Calculated properties

We ran DFT-r2SCAN on the (11-20) surface plane of hexagonal Ru3UB2 in P6/mmm and found that its workfunction is 4.05 eV.

We ran DFT-r2SCAN on rhombohedral Cu3Cs2O4 in R-3m and found that its V/N is 18.3 Å³ per atom.

We ran DFT-r2SCAN on rhombohedral PdRh3Si4 in R3 and found that its V/N is 13.1 Å³ per atom.

We ran DFT-HSE06 on iridarsenite (iridium diarsenide) in P21/c and found that its calculated smallest direct gap is 1.58 eV.

We ran r2SCAN+rVV10 on triclinic TcZnCu2O6 in P-1 and found that its formation energy per atom is -1.21 eV/atom.

We ran r2SCAN+rVV10 on MnWCl7 in C2/m and found that its net spin moment is 0.00 μB/atom.

We ran an independent-particle absorption spectrum (r2SCAN+rVV10, shifted to HSE06's gap) on monoclinic Y3Ca2K3Se8 in Pm (gap: HSE06, wavelength: 589, thickness: 500) and found that its calculated optical absorption edge minus bandgap is 0.85 eV, its spread in the absorption edge across light polarizations is 0.09 eV, its linear absorption coefficient at a wavelength of 589 nm is 0.00 per μm, its theoretical maximum solar cell efficiency for a film 500 nm thick is 4.2 %, its refractive index at 589 nm is 2.41 and its birefringence Δn at 589 nm is 0.090.

When orthorhombic IrLuGe in Pnma (wavelength: 633, thickness: 10) is calculated with DFT-r2SCAN, the smallest principal plasma frequency ħω_p is 1.99 eV, the optical reflectance for 633 nm light is 43 %, the localised surface plasmon Q factor (−ε1/ε2) for 633 nm light is 0.00, the perceptual lightness L* is 71, the a* value is 0.00 and the CIELAB b* is 0.00.

When CrNa2F4 (P21/c) is measured, the volume is 12.92 Å³/atom (diffraction). When monoclinic CrNa2F4 in P21/c is calculated with DFT-r2SCAN, the V/N is 12.6 Å³ per atom.

When cubic In5NaSe4S4 in F-43m is calculated with r2SCAN+rVV10, the V/N is 24.8 Å³ per atom.

We ran DFT-PBE on monoclinic InCs6Sb3 in P21/m and found that its formation energy per atom is -0.44 eV/atom.

We ran r2SCAN+U on monoclinic VNiLa2O6 in P21/c and found that its maximum local magnetic moment is 1.68 μB, its magnetization is 0.29 T and its energy of the lowest non-ferromagnetic order relative to the ferromagnetic state is 1 meV per magnetic atom.

Experimentally, CsI (Pm-3m) has an electronic permittivity of 3.09 (298 K) and a static permittivity of 6.59. We ran DFT-PBEsol on CsCl-type cesium iodide and found that its temperature coefficient of the bandgap dE_g/dT around 300 K, excluding thermal expansion is -1.137 meV/K, its clamped-ion dielectric permittivity within GGA-PBEsol is 3.3, its ε0 (PBEsol) is 7.1 and its mean polar-mode phonon energy ħω from DFT-PBEsol is 10 meV.

When tetragonal CuUP2 in I4/mmm is calculated with DFT-r2SCAN, the V/N is 17.1 Å³ per atom.

We ran r2SCANh on tetragonal NbSrLiS4 in I-4 and found that its net spin moment is 0.00 μB/atom.

We ran DFT-HSE06 on rhombohedral V4Ta4Ba11O31 in R-3m and found that its calculated Eg is 4.56 eV.

We ran DFT-r2SCAN on tetragonal ReMnSr2O6 in I4/mmm and found that its formation energy per atom is -2.49 eV/atom.

When Na2LiAs in P63/mmc is calculated with DFT-r2SCAN, the net spin moment is 0.00 μB/atom.

We ran HSEsol on PbBrF in P4/nmm and found that its formation energy per atom is -1.72 eV/atom.

When rhombohedral Al7Be2Pt6 in R-3 is calculated with DFT-r2SCAN, the net spin moment is 0.00 μB/atom.

When tetragonal Ni2Th9As9 in I4/mmm is calculated with DFT-r2SCAN, the V/N is 25.0 Å³ per atom.

We ran r2SCAN+rVV10 on monoclinic H6O10CaS2 in C2 and found that its V/N is 11.4 Å³ per atom.

We ran r2SCAN+U on tetragonal U4Rb3O12 in P4mm and found that its maximum local magnetic moment is 0.94 μB, its magnetization is 0.00 T and its energy of the lowest non-ferromagnetic order relative to the ferromagnetic state is -14 meV per magnetic atom.

We ran r2SCAN+U on monoclinic FeMnF5 in C2 and found that its density is 3.89 g cm⁻³ and its E_hull (compound itself excluded from the hull) is 13 meV/atom.

When orthorhombic Rh7Li7B4 in Cmmm is calculated with DFT-r2SCAN, the net spin moment is 0.00 μB/atom.

We ran r2SCAN, harmonic on triclinic BeLiBO3 in P-1 and found that its minimum optical phonon frequency at q = 0 (r2SCAN, imaginary given as negative) is 151 cm-1, its highest Γ-point phonon frequency without LO-TO splitting (r2SCAN) is 1337 cm-1, its softest cell-doubling zone-boundary phonon in r2SCAN (imaginary frequencies given as negative) is 82 cm-1, its frequency of the most unstable phonon mode from r2SCAN (negative, or 0 if all modes are stable) is 0 cm-1, its max. phonon freq. (r2SCAN) is 1508 cm-1 and its centre of gravity of the r²SCAN vibrational density of states is 604 cm-1.

When CsMnI3 in P63/mmc is calculated with r2SCAN+U+rVV10, the maximum spin polarization of the current over all directions is 0.0 %, the largest altermagnetic splitting between spin-up and spin-down bands is 0.00 eV, the average altermagnetic spin splitting is 0.000 eV and the energy by which the lowest altermagnetic ordering is favored over its best non-AM competitor is -0.5 meV per magnetic atom.

When cubic K2CsAs in Fm-3m is calculated with r2SCAN+rVV10, the V/N is 34.2 Å³ per atom.

When monoclinic OsUNaO6 in P21 is calculated with r2SCAN+U, the formation energy per atom is -2.23 eV/atom.

We ran r2SCAN+U on Cs2MgMnF6 in R-3m and found that its formation energy per atom is -3.27 eV/atom.

When trigonal Al2Ni7O10 in P-3m1 is calculated with r2SCAN+U (remark: the magnetic order is undecided), the net spin moment is 0.11 μB/atom.

When tetragonal Ag2GdGe2 in I4/mmm is calculated with DFT-r2SCAN, the maximum local magnetic moment is 7.12 μB, the magnetization is 0.00 T, the magnitude of the spin polarisation of the Fermi-level density of states is 0.0 % and the energy of the lowest non-ferromagnetic order relative to the ferromagnetic state is -7 meV per magnetic atom.